{"compound": "ordered Ga₀.₈Al₀.₂P", "space_group": "Imm2", "system": "(100)-oriented surface, film 5.8 angstroms in thickness", "method": "DFT-PBE", "calculated E_g (direct) [eV]": 0.805}
{"compound": "dicesium tin hexaiodide double perovskite", "method": "LAK", "calculated E_g (direct) [eV]": 0.697}
{"compound": "w-boron nitride", "space_group": "P6₃mc", "system": "(11-20)-oriented surface, film 5.1 angstroms in thickness", "method": "HSE03", "calculated E_g (direct) [eV]": 5.099, "measured": "BN (hexagonal layered, P63/mmc): smallest direct gap 6.36 eV (film, 300 K, photocurrent excitation spectroscopy)"}
{"compound": "SnSSe", "space_group": "C2/m", "method": "rev-vdW-DF2", "calculated E_g (direct) [eV]": 0.943}
{"compound": "ordered Cd₀.₅Hg₀.₅Te", "space_group": "P3m1", "method": "HSE06+D4", "calculated E_g (direct) [eV]": 0.663}
{"compound": "BaWO₄ (barium tungsten oxide)", "space_group": "I4₁/amd", "system": "(110)-oriented surface, film 8.5 angstroms in thickness", "method": "HSE06@PBE", "calculated E_g (direct) [eV]": 6.087}
{"compound": "ordered Ge₀.₅Si₀.₅O₂", "space_group": "Cmmm", "system": "(010)-oriented surface, film 6.1 angstroms in thickness", "method": "DFT-PBEsol", "calculated E_g (direct) [eV]": 2.543}
{"compound": "ordered Mg₀.₅Cd₀.₅Te", "space_group": "R3m", "system": "(11-20)-oriented surface, film 4.6 angstroms in thickness", "method": "hybrid DFT (HSE06)", "calculated E_g (direct) [eV]": 3.187}
{"compound": "Li₂ClF", "space_group": "P4/mmm", "system": "(110)-oriented surface, film 7.2 angstroms in thickness", "method": "HSE06@PBE", "remark": "doubtful: the cells may differ in a second way, such as a distortion that only some of them made, so their differences needn't come from the stated change", "calculated E_g (direct) [eV]": 7.763}
{"compound": "Al₂GaAs₃", "system": "(010)-oriented film, approx. thickness: 12 Å, orientation: {110} (parent cubic basis), substitution: Sb for outermost As", "method": "DFT-PBE", "calculated E_g (direct) [eV]": 0.920}
{"compound": "SrSnS3", "space_group": "Pnma", "method": "PBE0@PBE", "calculated E_g (direct) [eV]": 2.452}
{"compound": "ordered Ga₀.₅Al₀.₅N", "space_group": "Cm", "system": "(010)-oriented surface, film 6.3 angstroms in thickness", "method": "HSE06@PBE", "calculated E_g (direct) [eV]": 3.597}
{"compound": "Sc₂Ge₂S₅", "space_group": "P-3m1", "method": "hybrid DFT (HSE06)", "calculated E_g (direct) [eV]": 1.367}
{"compound": "InTe", "space_group": "R3m", "system": "sheet, 3 layers", "method": "PBE+D3(BJ)", "calculated E_g (direct) [eV]": 0.766, "measured": "InTe (P63/mmc): band gap 1.8 eV (film, 2 layers, scanning tunnelling spectroscopy)"}
{"compound": "GeSiN₂O", "space_group": "Cc", "system": "(010)-oriented surface, film 8.5 angstroms in thickness", "method": "HSE06@PBE", "calculated E_g (direct) [eV]": 3.631}
{"compound": "Ga2SeS", "space_group": "P63mc", "system": "sheet, 4 layers", "method": "HSE06@PBE", "calculated E_g (direct) [eV]": 1.900}
{"compound": "β-Ga2Se3", "space_group": "Cc", "method": "HSE06@PBE", "calculated E_g (direct) [eV]": 1.813, "measured": "band gap 1.98 eV (β, 300 K, electrical)"}
{"compound": "β-GaInO₃", "method": "HSE06@PBE", "calculated E_g (direct) [eV]": 3.426, "measured": "band gap 3.3 eV (β-Ga2O3 type, approximate)"}
{"compound": "SrF₂ (strontium difluoride)", "system": "(110)-oriented film, with a thickness of about 8 Å", "method": "HSE06@PBE", "calculated E_g (direct) [eV]": 7.566}
{"compound": "ZrO2", "space_group": "P42/nmc", "system": "(101) surface, 5.9 Å film", "method": "HSE06@PBE", "calculated E_g (direct) [eV]": 6.031, "measured": "ZrO2 (tetragonal, P42/nmc): smallest direct gap 5.87 eV (film, nanostructure, 5 nm layers in Al2O3 nanolaminate, Al2O3 absorption subtracted, optical transmission and reflection)"}
{"compound": "Al₂InP₂As", "space_group": "P3m1", "system": "(11-20)-oriented surface, film 6.0 angstroms in thickness", "method": "DFT-PBEsol", "calculated E_g (direct) [eV]": 0.536}
{"compound": "AlInAsSb", "space_group": "R3m", "method": "HSEsol", "calculated E_g (direct) [eV]": 0.743}
{"compound": "In₃P₂As", "space_group": "Imm2", "system": "(010)-oriented surface, film 18.9 angstroms in thickness", "method": "DFT-PBEsol", "calculated E_g (direct) [eV]": 0.642}
{"compound": "In₂Sb₂S₃Te₃", "space_group": "Cm", "method": "PBE0@PBE", "calculated E_g (direct) [eV]": 0.962}
{"compound": "SrCdF4", "space_group": "R-3m", "system": "(11-20) surface, 5.9 Å film", "method": "DFT-PBEsol", "calculated E_g (direct) [eV]": 4.124}
{"compound": "alpha-quartz germanium(IV) oxide", "system": "(0001)-oriented surface, film 5.7 angstroms in thickness", "method": "HSE06@PBE", "calculated E_g (direct) [eV]": 3.999, "measured": "bulk GeO2 (hexagonal, quartz type, P3121): band gap 6.6 eV"}
{"compound": "β-carborundum", "system": "(110)-oriented surface, 6.2-Å-thick slab passivated with hydrogen", "method": "HSE06@PBE", "calculated E_g (direct) [eV]": 3.430, "measured": "bulk SiC (cubic, F-43m): smallest direct gap 6.0 eV (300 K)"}
{"compound": "ordered Sb₂S₁.₅Se₁.₅", "space_group": "Pm", "method": "GLLB-SC", "calculated E_g (direct) [eV]": 1.789, "measured": "Sb2S1.5Se1.5 (alloy, Pnma): band gap 1.33 eV (nanostructure, optical absorption)"}
{"compound": "hexagonal diyttrium dioxide sulfide", "system": "(11-20)-oriented surface, film 5.6 angstroms in thickness", "method": "DFT (LDA)", "calculated E_g (direct) [eV]": 2.042}
{"compound": "zinc-blende gallium mononitride", "system": "(110)-oriented surface, film 11.2 angstroms in thickness", "method": "DFT-PBE", "calculated E_g (direct) [eV]": 1.454, "measured": "bulk GaN (zincblende, F-43m): band gap 3.3 eV (0 K, direct)"}
{"compound": "GeSb2Se2Te2", "space_group": "R3m", "system": "sheet, 2 layers", "method": "rev-vdW-DF2", "remark": "doubtful: the gap is so narrow that the bands may be crossed or inverted", "calculated E_g (direct) [eV]": 0.070}
{"compound": "TiSiC2", "space_group": "P3m1", "system": "(11-20) surface, 8.0 Å film", "method": "hybrid DFT (HSE06)", "calculated E_g (direct) [eV]": 1.628}